Simulation summary

Cl7P2 [R3, No. 146] by r2SCAN+D4 → calculated bandgap 2.52 eV
Bi2FeMnO6 [Cm, No. 8] by r2SCAN+rVV10 → maximum local moment m_max 3.65 μ_B, spontaneous magnetization 0.09 T, min(E_non-FM) − EFM -120 meV per magnetic atom
Ag3Au5S4 [P1, No. 1] by r2SCAN+rVV10 → ρ_calc 9.77 g/cm³, cohesive energy of the solid 3.49 eV/atom
O3SbTl [I4132, No. 214] by r2SCAN+rVV10 → ΔHf -1.31 eV/atom
spinel CdCr2S4 by DFT-PBE → calculated bandgap 0.50 eV; vs experimental value: optical gap = 1.57 eV (optical absorption edge at room temperature)
chalcopyrite CuGaSe2 by DFT (r2SCAN) → electronic part of the relative permittivity at the r²SCAN level 9.44; vs experimental value: electronic permittivity = 7.3 (chalcopyrite, from refractive index squared)
CsNaF2 [Cmcm] by DFT (r2SCAN) → shear modulus G 8.4 GPa, Young's modulus E 23 GPa
TaO2F [P21/c] by r2SCAN+rVV10 → calculated Eg^dir 3.80 eV; vs experimental value: TaO2F (perovskite-type with empty A site, Pm-3m): band gap = 4.1 eV (powder, diffuse reflectance)
double perovskite Ca2CoO6Te by DFT (r2SCAN) → ρ_calc 5.13 g/cm³, energy above the convex hull of competing phases 35 meV/atom, cohesive energy of the solid 4.97 eV/atom
BaFeSb2 [P4/nmm] by DFT-PBE → volume per atom 29.3 Å³/atom
CoGaLu2O6 [P21/c, No. 14] by r2SCAN+U → B0 220 GPa, shear modulus G 104 GPa, Young's modulus E 269 GPa
CsAs2F7 [C2/m] by DFT (r2SCAN) → volume per atom 18.4 Å³/atom
As6FeOs2 [Pnnm, No. 58] by DFT (r2SCAN) → ΔHf -0.22 eV/atom
Bi2BrF6Rb [P-3m1, No. 164] by r2SCAN+rVV10 → magnetic moment per atom 0.00 μ_B/atom
CrMoN3 [P4/nmm, No. 129] by DFT (r2SCAN) → calculated bandgap 0.00 eV
KNiO2 [Pmmn, No. 59] by r2SCAN+U → ΔHf -1.16 eV/atom